First-principles data

Task: estimate the r²SCAN result for a dilute W solute in Ti4C3 (C2/m).
Answer: dissolution energy of tungsten 0.57 eV, solution energy of W referenced to its chemical potential at saturation 0.60 eV and V(cell with one W solute) − V(pristine cell) -1.2 Å³

Q: What does r²SCAN give for Ta3Ga2 (P4/mbm) (no spin)?
A: The average volume per atom is 16.4 Å³ per atom.

Task: estimate the r2SCAN+rVV10 result for tetragonal In2OSc4 (I4/mmm, no. 139).
Answer: B0 86 GPa

Q: What does r²SCAN give for monoclinic Rb2CN2 (rubidium cyanamide) (C2/m, no. 12)?
A: The ΔEf is -0.56 eV per atom.

Q: What does G0W0 with spin-orbit coupling give for orthorhombic AsGeSe (Pnna, no. 52)?
A: The theoretical bandgap is 2.52 eV.

Q: What does r2SCAN+rVV10 give for a (411) slab of brownmillerite C2A (remark: may be polar)?
A: The surface energy γ is 1.86 J/m2.

Task: estimate the r²SCAN result for Ag2Au8In (C2/m).
Answer: ΔEf -0.09 eV per atom

Q: What does r²SCAN give for a (110) slab of monoclinic BaSeO3 (barium selenite) (P21/m, no. 11)?
A: The surface energy γ is 0.32 J/m2.

Q: What does r²SCAN give for a (010) slab of orthorhombic Si5V6 (Ibam, no. 72)?
A: The E_vac − EF is 4.45 eV.

Task: estimate the r²SCAN result for orthorhombic Al2BeN4Si (Pmn21, no. 31).
Answer: theoretical density 3.25 g/cc, ΔE vs. competing phases 25 meV/atom and atomization energy per atom 5.84 eV per atom

Task: estimate the G₀W₀@r2SCAN result for monoclinic CaTeO3 (calcium tellurite) (P21, no. 4).
Answer: one-shot GW band gap 5.55 eV

Task: estimate the r2SCAN+U result for Lu2V2O7 (P-1).
Answer: maximum local moment m_max 1.24 Bohr magnetons, net magnetization 0.15 T and ferromagnetic stabilization energy relative to the lowest competing magnetic order 1 meV per magnetic atom
In experiments on Lu2V2O7 (Fd-3m), the ordered moment is 0.95 μB (powder, for V, 5 K, SQUID saturation moment per V) and the net moment is 0.176 μB/atom (at 5 K, by magnetisation measurements, on a polycrystal).

Task: estimate the r²SCAN result for a (100) slab of monoclinic In3Mo15Se19 (P21/m, no. 11).
Answer: r²SCAN adsorption energy of H 0.10 eV

Task: estimate the r²SCAN result for a (331) slab of cubic OsTa2Tc (Fm-3m, no. 225).
Answer: E_vac − EF 4.28 eV

Task: estimate the r2SCAN+U result for triclinic Cu8Mn7O16Y (P-1, no. 2).
Answer: B0 124 GPa

Q: What does r²SCAN give for the Fe_i defect in cubic trizinc dinitride?
A: The change in cell volume induced by one extra iron atom is 17.7 Å³ and the change in total cell magnetisation on addition of one iron atom is 3.01 Bohr magnetons.

Task: estimate the the study of doping limits (r2SCAN, against HSE06's band edges) result for orthorhombic O5RaTi2 (Pnma, no. 62).
Answer: upper limit of the Fermi level under n-type doping, measured down from the CBM -0.48 eV and lowest Fermi level attainable by p-type doping, referenced to the VBM 1.58 eV

Q: What does r²SCAN give for monoclinic AlMgO4Sc (P21/m, no. 11)?
A: The ΔEf is -3.40 eV per atom.

Task: estimate the r²SCAN result for monoclinic Si4Th2Zr3 (P21/c, no. 14).
Answer: ΔEf -0.91 eV per atom

Task: estimate the r²SCAN result for the Be_i defect in monoclinic N2Zr5 (C2/c, no. 15).
Answer: Be binding energy (one added atom) -1.03 eV, change in cell volume induced by one extra beryllium atom 9.0 Å³ and change in total cell magnetisation on addition of one beryllium atom 0.00 Bohr magnetons

Task: estimate the r²SCAN result for monoclinic AgS8Sc5 (C2/m, no. 12).
Answer: B0 70 GPa

Task: estimate the HSE result for tetragonal HgMgS2 (P-4m2, no. 115).
Answer: ΔEf -0.91 eV per atom

Task: estimate the r2SCAN+rVV10 result for monoclinic O9S2W (P21/c, no. 14).
Answer: net spin moment 0.00 μB/atom

Task: estimate the r²SCAN result for a (0001) slab of hexagonal BGe3V5 (P63/mcm, no. 193).
Answer: surface energy γ 2.18 J/m2

Task: estimate the r²SCAN result for monoclinic Ca2K3O6Ta (C2/m, no. 12).
Answer: shear modulus G 53 GPa and Young's modulus 131 GPa

Task: estimate the r2SCAN+rVV10 result for a (110) slab of monoclinic Ag2MgS4Si (Pc, no. 7) (remark: perhaps lowered by a distortion).
Answer: surface energy γ 0.49 J/m2

Q: What does r2SCAN+rVV10 give for the Li_i defect in rhombohedral CdHgTe2 (R3m, no. 160)?
A: The Li binding energy (one added atom) is 0.64 eV, the voltage for inserting one lithium atom is 0.64 V, the change in cell volume induced by one extra lithium atom is 19.3 Å³ and the change in total cell magnetisation on addition of one lithium atom is 0.00 Bohr magnetons.

Q: What does derived from HSE06, and from the study of doping limits (r2SCAN, against HSE06's band edges) give for tetragonal Ga2GeTe (I-42d, no. 122)?
A: The width of the Fermi-level window between the doping limits is 0.90 eV.

Task: estimate the r²SCAN result for tetragonal BaN2Ti (P4/nmm, no. 129).
Answer: average volume per atom 16.0 Å³ per atom

Q: What does GGA-PBEsol give for orthorhombic GeHfMo (Pnma, no. 62)?
A: The ΔEf is -0.60 eV per atom.

Q: What does r²SCAN give for monoclinic In2OY4 (P21/m, no. 11)?
A: The theoretical density is 5.39 g/cc, the ΔE vs. competing phases is 40 meV/atom, the atomization energy per atom is 4.75 eV per atom and the total DOS at the Fermi energy is 0.33 per eV per atom.

Q: What does r²SCAN give for half-Heusler AuScSn (F-43m, no. 216)?
A: The average volume per atom is 22.5 Å³ per atom.
Experimentally, it has a volume of 22.04 Å³/atom (diffraction).